First-principles data

hybrid DFT (HSE06) gives Na2TiTeO6 in R3 a lattice parameter a of 5.213 Å, a cell length c of 15.85 Å, a ρ_calc of 4.240 g/cm3, an avg. NN distance r_NN of 1.992 Å, a d_min(Ti–first shell) of 1.917 Å and a first-shell Ti bond distance (max.) of 2.024 Å.
DFT (r2SCAN) gives In₅AlAs₆ in P3m1 (-1.5% strain applied along the [11̄00] axis) a lattice parameter a of 4.215 Å, a cell length c of 21.08 Å, a ρ_calc of 5.323 g/cm3, an avg. NN distance r_NN of 2.582 Å, a d_min(In–first shell) of 2.612 Å and a first-shell In bond distance (max.) of 2.659 Å.
DFT (r2SCAN) predicts that V₉Ti₂Re in Cmmm has a lattice parameter a of 4.251 Å, a cell parameter along the b axis of 13.01 Å, a cell length c of 6.035 Å, a ρ_calc of 7.366 g/cm3, an avg. NN distance r_NN of 2.566 Å and a d_min(V–first shell) of 2.510 Å.
hybrid DFT (HSE06) gives Zn6S3Se2Te in P3m1 (+0.75% biaxial strain in the (0001) plane) a lattice parameter a of 4.014 Å, a cell length c of 19.52 Å, a ρ_calc of 4.718 g/cm3, an avg. NN distance r_NN of 2.409 Å, a d_min(Zn–first shell) of 2.355 Å and a first-shell Zn bond distance (max.) of 2.659 Å.
DFT (r2SCAN) predicts that Zn₃SSe₂ in P31m has a lattice parameter a of 6.814 Å, a cell length c of 6.462 Å, a ρ_calc of 4.935 g/cm3 and an avg. NN distance r_NN of 2.384 Å.
hybrid DFT (HSE06) gives Cd₅ZnSe₄Te₂ in Cm a lattice parameter a of 16.23 Å, a cell parameter along the b axis of 4.393 Å, a cell length c of 10.47 Å, a ρ_calc of 5.528 g/cm3, an avg. NN distance r_NN of 2.632 Å and a β (conventional cell) of 105.3 deg.
DFT (r2SCAN) gives In₂AlP₃ in Imm2 a lattice parameter a of 4.068 Å, a cell parameter along the b axis of 12.21 Å, a cell length c of 5.760 Å, a ρ_calc of 4.058 g/cm3 and an avg. NN distance r_NN of 2.430 Å.
DFT (r2SCAN) predicts that Pb₃SnSeTe₃ in P4/mmm (+1% equibiaxial strain in (001)) has a lattice parameter a of 4.579 Å, a cell length c of 12.82 Å, a ρ_calc of 7.429 g/cm3, an avg. NN distance r_NN of 3.165 Å, a d_min(Te–first shell) of 3.177 Å and a first-shell Te bond distance (max.) of 3.300 Å.
DFT (r2SCAN) predicts that Sr₂MnO₂Cl₂ in I4/mmm has a lattice parameter a of 4.153 Å, a cell length c of 15.13 Å, a ρ_calc of 4.238 g/cm3, an avg. NN distance r_NN of 2.433 Å, a d_min(Mn–first shell) of 2.076 Å and a first-shell Mn bond distance (max.) of 2.076 Å. In experiments on it, a = 4.097, c = 14.994 Å (295 K, synchrotron powder XRD).
hybrid DFT (HSE06) predicts that Sr₄CdHgAs₄ in Cm (-0.5% equibiaxial strain in (001)) has a lattice parameter a of 16.88 Å, a cell parameter along the b axis of 4.440 Å, a cell length c of 7.702 Å, a ρ_calc of 5.542 g/cm3, an avg. NN distance r_NN of 2.881 Å and a d_min(Cd–first shell) of 2.689 Å.
DFT (r2SCAN) predicts that La₂NiZnC in P4/mmm has a lattice parameter a of 5.394 Å, a cell length c of 3.632 Å, a ρ_calc of 6.504 g/cm3, an avg. NN distance r_NN of 2.455 Å and an average distance between C and its 2 nearest neighbours of 1.816 Å.
DFT (r2SCAN) predicts that RbAuSeTe₂ in C2/c has a lattice parameter a of 6.918 Å, a cell parameter along the b axis of 12.74 Å, a cell length c of 8.317 Å, a ρ_calc of 5.726 g/cm3, an avg. NN distance r_NN of 2.778 Å and a β (conventional cell) of 102.7 deg.